Computed values

Crystal & Space group & System & Theory & Remark & Result & expt. \\
\hline
CdZnCl2Br2 & Cm, #8 & - & PBE+D3(BJ) & - & orientationally averaged effective hole mass (harmonic average) 1.133 m_0 & - \\
Al2PAs & R3m, #160 & - & GGA-PBEsol & - & heat of formation -0.5 eV/atom & - \\
CdHg3Te4 & P-43m, #215 & - & PET-MAD-S 1.6 (machine-learned potential) & - & bulk modulus K 38 GPa & - \\
Ga4P3N & P-43m, #215 & - & GGA-PBEsol & - & theoretical density 4.548 g/cm³; mean nearest-neighbour distance 2.154 Å; a 5.203 Å; average distance from P to its 4 nearest neighbors 2.329 Å; average distance from N to its 4 nearest neighbors 2.049 Å & - \\
Cd3SSeTe & Imm2 & (010) surface, 8.9 Å film & HSE06@PBE & - & calculated minimum direct band gap 1.821 eV & - \\
MgCdInGa3O8 & R3m, #160 & - & SevenNet-l3i5 (machine-learned potential) & - & G_Hill 55.60 GPa; Young's modulus (Voigt–Reuss–Hill average) 148.4 GPa; ω_max(Γ) of the simulation cell 662.9 cm^-1; mixing enthalpy with respect to R-3m Mg2InGa3O8 and R-3m Cd2InGa3O8 11.25 meV/atom; Poisson's ratio from the Hill-averaged bulk and shear moduli 0.335; longitudinal wave speed cL in a polycrystal 6.208 km s⁻¹ & - \\
Mg3ZnSn2Si2N8 & C2, #5 & - & PET-MAD-S 1.6 (machine-learned potential) & - & volume 12 Å3/atom & - \\
SnGe & R-3m & (0001) surface, 14.3 Å film, hydrogen-capped & LDA & - & WF 4.6 eV & - \\
WSSe & P-3m1 & sheet, 4 layers & HSE06@PBE & - & calculated electronic band gap 1.4 eV & WSSe (P3m1): optical gap 1.89 eV (film, 1 layer, 4 K, reflectance contrast and photoluminescence) \\
Co4SiGe3 & R3, #146 & point defect Ga_Si, 1-in-4 replacement & GGA-PBE & - & a 6.506 Å; c lattice constant 7.953 Å; mean distance between the dopant and its 13 nearest neighbours 2.667 Å; volumetric strain based on volume per atom 0.773 % & - \\
InAl2N3 & Cm, #8 & point defect V_N^{0} (site 3 of 6), 36-site supercell, all Δμ = 0 relative to the elemental phases & WC & doubtful: it includes the strain energy of another functional's geometry & energy of formation 4.4 eV & - \\
WMoSe2Te2 & P3m1, #156 & point defect P_Se (next to 3 W), dopant: P, 12.5% & rev-vdW-DF2 & doubtful: the moment doesn't fit the electron count, so bands are partly filled on this k-mesh & total spin magnetic moment of the cell 0.556 Bohr magnetons; largest local spin magnetic moment μ_spin 0.070 Bohr magnetons & - \\
wurtzite ZnS & P63mc & Cl substituting for S, 1 in 18 & revPBE & - & substitution energy 1.7 eV & - \\
Ge7Si3 & R3m, #160 & - & MACE-MPA-0 (machine-learned potential) & - & stiffness matrix element C44 39.14 GPa & - \\
ZnO & F-43m & - & SevenNet-0 (machine-learned potential) & - & volume 12 Å3/atom & ZnO (P63mc): volume 11.90 Å³/atom (298 K, diffraction) \\
NbNO & I41md & (110) surface, 8.4 Å film & GGA-PBEsol & - & IP 6.3 eV & - \\
aluminum phosphide (AlP) & - & (110)-oriented film, ~12 Å thick, outermost P replaced by N & GGA-PBEsol & - & mean nearest-neighbour distance 2.139 Å; thickness excluding van der Waals radii 8.423 Å; substituent–host nearest-neighbor distance in the film 1.869 Å & - \\
Ti2CN & R-3m & (11-20) surface, 6.0 Å film & GGA-PBEsol & - & E_surf 3.5 J/m^2 & - \\
Ba3AlAs3 & Cmce & neutral Cu interstitial, 28-atom cell, from the pure elements & MACE-MPA-0 (machine-learned potential) & - & energy of formation 1.0 eV & - \\
Lu2TaNbO8 & P2, #3 & point defect Ta_Lu^{0} (site 1 of 2), cell size N_atoms = 24 & GGA-PBE & - & average outward relaxation of the first-neighbor shell around the defect -0.072 Å; greatest distance moved by any host atom 0.359 Å & - \\
TiGeSi (010) & Imm2, #44 & t_film = 5.2 Å & r²SCAN & - & electronic DOS in a window of about ±0.2 eV centered on the Fermi energy 0.681 states/eV per atom & - \\
NiSnBr6 & R3, #146 & - & GGA-PBEsol & - & electron band mass 2.39 m_0 & - \\
MgPb4SnSe6 & P2/m, #10 & - & PET-OMAD-S (machine-learned potential) & - & G_Hill 24.50 GPa; Young's modulus (Voigt–Reuss–Hill average) 63.33 GPa; ω_max(Γ) of the simulation cell 192.1 cm^-1 & - \\
YGa2 & P6/mmm, #191 & - & GGA-PBE & - & volume 21 Å3/atom & volume 21.10 Å³/atom (diffraction) \\
HfZr2N3 & P-3m1, #164 & point defect C_N (next to 6 Zr), dopant: C, 8.33% & GGA-PBEsol & - & a 3.215 Å; c lattice constant 7.868 Å; mean distance between the dopant and its 6 nearest neighbours 2.259 Å; volumetric strain based on volume per atom 0.741 % & - \\
InGaAlAs3 & P3m1, #156 & point defect V_Al^{0}, 24-site supercell, all Δμ = 0 relative to the elemental phases & PET-OMat-S (machine-learned potential) & - & energy of formation 3.4 eV & - \\
Ge3Si3N8 & Pm, #6 & point defect V_Ge^{0} (site 2 of 3), cell size N_atoms = 28 & RPBE+D3 & - & total spin magnetic moment of the cell 4.001 Bohr magnetons; largest local spin magnetic moment μ_spin 0.680 Bohr magnetons & - \\
phenacite-type germanium nitride (0001) & - & t_film = 4.6 Å & r²SCAN & - & IP 6.3 eV & - \\
K2BrI (110) & P4/mmm, #123 & t_film = 14.8 Å & GGA-PBE & - & E_surf 0.1 J/m^2 & - \\
anatase-type zirconia (110) & - & t_film = 7.0 Å & LDA & - & E_surf 1.9 J/m^2 & ZrO2 (monoclinic, P21/c): mean surface energy 2.9 J/m² (surface enthalpy, hydrated surface, averaged over facets, calorimetry on nanoparticles) \\
GeSi5 & Cmc2_1, #36 & point defect V_Si^{0} (site 5 of 5), cell size N_atoms = 36 & LDA & - & calculated energy gap between occupied and unoccupied states 0.000 eV & - \\
ZrTa2C3 & P-3m1, #164 & - & r²SCAN & - & volume 12 Å3/atom & - \\